Simulation summary

Sc5 Si3 [P6_3/mcm] / DFT (r2SCAN) / formation energy: -0.81 eV atom⁻¹ [measured: formation enthalpy = -719.1 kJ/mol (solute-solvent drop calorimetry at 1473 K)]